Simulation summary

## Ag5 Cu1 Sn2 (Pmm2), +3% uniaxial strain along [100]
r2SCAN meta-GGA results
electronic density of states near the Fermi level (within about 0.2 eV): 0.272 states/eV per atom
uniaxial tensile stress (negative in compression): 1.862 GPa

## Cd1 Li2 S4 Si1 (I$\bar{4}$)
PBEsol+D3(BJ) results
conduction-band effective mass: 0.40 m_e

## B2 ScCd
GGA-PBE results
bulk elastic modulus: 67 GPa

## S3 Se4 Te1 W4 (Cm), -0.8% uniaxial strain along [010]
r2SCAN+D3(BJ) results
a: 26.82 angstrom
length of lattice vector b: 3.251 angstrom
unit-cell edge length c: 5.673 angstrom
mass density: 8.753 g cm⁻³
average nearest-neighbor distance: 2.472 angstrom
minimum distance from Te to its nearest neighbors: 2.695 angstrom

## spinel CdCr$_2$S$_4$ (Fd$\bar{3}$m)
r2SCAN meta-GGA results
remark: without LO-TO splitting
highest-frequency Γ mode without LO–TO splitting: 388 cm⁻¹
lab value: highest zone-centre phonon 396 cm⁻¹ (cubic spinel, single crystal, Raman scattering)

## As2 In5 Sb3 (R3m)
GGA-PBE results
V/N: 33.7 Å^3/atom

## Sb2RuCoO6 (P4mm), at 1 GPa
rev-vdW-DF2 results
theoretical band gap: 0.00 eV

## AlGaPAs (Pm)
DFT-LDA results
formation energy: -0.44 eV/atom